DFT results

## PtTe (R-3m), sheet, 1 layer
r2SCAN+D3(BJ) results
cleaving energy: 0.77 J m-2

## tungsten digermanide (I4/mmm), (001) face, t_film = 4.1 Å
PBEsol results
density of states N(E) averaged over approximately E_F ± 0.2 eV: 1.162 states/eV per atom

## GaAl2Sb3 (P3m1), neutral Sb vacancy (next to 1 Al and 3 Ga), 24-atom cell
HSE06+D3(BJ) results
remark: doubtful
net μ_spin per cell: 0.500 μ_B
largest atomic spin magnetic moment: 0.051 μ_B

## LuIn3 (Pm-3m)
r²SCAN results
remark: doubtful: it includes the strain energy of another functional's geometry
E_f: -0.42 eV atom⁻¹

## WMoSi4 (Cmmm), (010) surface, 3.9 Å film
PET-MAD-S 1.6 (machine-learned potential) results
surface energy γ: 2.07 J m-2

## MgCd2Zn3O6 (P3m1), neutral Mg-on-Zn antisite (site 2 of 3), 36-atom cell
PBEsol+D3(BJ) results
calculated largest eigenvalue gap in the neighborhood of the Fermi level: 0.364 eV
calculated electronic gap between occupied and empty levels: 0.364 eV

## L21 Ru2FeSn
SevenNet-l3i5 (machine-learned potential) results
E_f: 0.03 eV atom⁻¹

## rock salt magnesium telluride
r²SCAN results
calculated minimum direct band gap: 2.855 eV
measured: MgTe (F-43m): band gap = 3.5 eV (quoted in the Experimental column of Table 1)